Simulation summary

monoclinic Ba₂BiTaO₆, +3% biaxial strain in the (010) plane / MACE-MPA-0 (machine-learned potential) / V/N 16.9 A^3/atom
La₃Fe₂Ge₂ [Immm] / DFT-PBEsol / minimum optical phonon frequency ω_min at the Γ point (imaginary modes negative) 57.04 cm⁻¹
LiY₂RuO₆ [C2/m] / PBEsol+SOC / total magnetic moment per atom 0.30 μB/atom
Fe₄PtPd [F-43m], -1% uniaxial strain along [001] / r2SCAN+rVV10 / V/N 12.9 A^3/atom
trichromium silicide (Cr₃Si) [Fm-3m] / revTPSS (remark: doubtful) / V/N 11.5 A^3/atom; vs measured: Cr3Si (Pm-3n): volume 11.81 Å³/atom (diffraction)
Ba3Mg6Pt3Ag2Au [Fmm2], +3% biaxial strain in the (010) plane, other dimensions held / DFT-r2SCAN (remark: doubtful: the average over energy may be far from the value at the Fermi level itself, and can even change the other way) / DOS within ~0.4 eV of EF 0.427 states/eV per atom
Ba₂CoB₂O₆ [R-3m], +3.6% biaxial strain in the (0001) plane / HSEsol / total magnetic moment per atom 0.27 μB/atom
Hf2FeSi [Pmmn] / TM (remark: doubtful: it includes the strain energy of another functional's geometry) / energy per atom referenced to the Cmcm structure 48.18 meV per atom